Q: What does r2SCAN+U give for Co₂FeCl₇ (C2/m, #12) (remark: the magnetic order is undecided)?
A: The largest atomic moment is 4.05 μB, the magnetisation is 0.05 T and the lead of parallel spins over the best other order is -1 meV per magnetic atom.

Q: What does PBE give for Sm₂O₃ (samarium oxide) (C2/m, #12)?
A: The density is 7.59 g/cm³ and the energy above competing phases is 32 meV/atom.
In the lab, it shows a density of 7.43 g/cm³ (monoclinic).

Task: estimate the r²SCAN result for CsLiZrSe₃ (Cmcm, #63) (no spin).
Answer: energy of formation -1.59 eV per atom

Q: What does r2SCAN+U+rVV10 give for Ni2MnIn3Cl9 (Cmmm)?
A: The net moment is 0.00 μB per atom.

Task: estimate the PBE result for Mn₂NiAl (P4/mmm, #123).
Answer: volume 11.9 Å³ per atom

Q: What does vdW-DF3-opt2 give for RbNaO (R-3m)?
A: The calculated band gap of a free layer is 0.29 eV.

Task: estimate the r²SCAN result for Fe₃Sn (Pm3̄m, #221).
Answer: volume 14.0 Å³ per atom
As measured, Fe3Sn (P63/mmc) has a volume of 13.98 Å³/atom (diffraction).

Q: What does a test of r2SCAN's magnetic order (no splitting calculated) give for CsMnF₄ (Pbam, #55)?
A: The mean altermagnetic splitting in HSE06 is 0.000 eV.

Task: estimate the HSE06 result for Mg₂CoH₅ (magnesium cobalt hydride) (I4mm, #107).
Answer: calculated band gap 1.03 eV
Experiment gives Mg2CoH5 (P4/nmm) a band gap of 2.0 eV (empty Mg p-states to valence band edge, X-ray absorption and emission).

Task: estimate the r²SCAN result for Fe₅Be₂Si₃ (R3̄m, #166).
Answer: volume 9.7 Å³ per atom

Task: estimate the r2SCAN+rVV10 result for Eu(OH)₂Br (P2₁/m, #11) (remark: the magnetic order is undecided).
Answer: net moment 1.00 μB per atom

Task: estimate the r2SCAN+U result for Li₂CrO₃ (C2/c, #15).
Answer: volume 9.9 Å³ per atom

Task: estimate the r²SCAN result for AgScS2 (R-3m).
Answer: density 4.63 g/cm³, energy above competing phases 29 meV/atom and cohesive energy 4.60 eV/atom

Task: estimate the PBE result for Rb₄SnO₄ (P4̄2₁c, #114).
Answer: volume 23.8 Å³ per atom
Experiment gives Rb4SnO4 (P-1) a volume of 22.45 Å³/atom (293 K, diffraction).

Q: What does vdW-DF-cx give for SnSe (tin selenide) (P4/nmm, #129)?
A: The density is 6.15 g/cm³ and the energy above competing phases is 153 meV/atom.
In the lab, SnSe (orthorhombic distorted rock salt, Pnma) shows a density of 6.18 g/cm³ (300 K).

Task: estimate the r2SCAN+rVV10 result for Ag₂NiO₂ (C2/m, #12).
Answer: energy of formation -0.65 eV per atom